How well do first-principles methods describe K2Mo3O10 (C2/c)?

Volume. In the lab it is 16.02 Å³/atom (diffraction). Calculations give 15.94 Å³/atom with r2SCAN+D4, 18.81 Å³/atom with BLYP, 16.42 Å³/atom with PBE+D3, 17.68 Å³/atom with GGA-PBE, 16.12 Å³/atom with r2SCAN0, 17.06 Å³/atom with HSE, 16.29 Å³/atom with r²SCAN, 17.07 Å³/atom with PBE0, 16.41 Å³/atom with GGA-PBEsol, 16.31 Å³/atom with r2SCAN+U, 16.18 Å³/atom with HSEsol, 14.94 Å³/atom with LDA, 15.74 Å³/atom with HSE06+D3 and 17.87 Å³/atom with B3LYP.

Static dielectric constant. In the lab it is 5.6 (ceramic, microwave frequency, sintered at 520 °C). Calculations give 8.08 with HSE06+D3, 9.73 with GGA-PBEsol, 8.17 with r2SCAN+D3, 9.78 with BLYP, 9.83 with HSE, 8.58 with LDA, 8.79 with revPBE+D3, 8.24 with r2SCAN0, 10.9 with GGA-PBE, 8.51 with r²SCAN, 9.92 with PBE0, 10.9 with PBE+U, 9.3 with B3LYP and 8.4 with r2SCANh.

Density. Experiment gives 3.64 g/cm³ (single crystal, X-ray density, X-ray diffraction) and 3.6 g/cm³ (single crystal, experimental density, direct density measurement). Calculations give 3.61 g/cm³ with r2SCAN0, 3.59 g/cm³ with r2SCANh, 3.72 g/cm³ with r2SCAN+rVV10, 3.41 g/cm³ with HSE, 3.57 g/cm³ with r2SCAN+U and 3.58 g/cm³ with r²SCAN.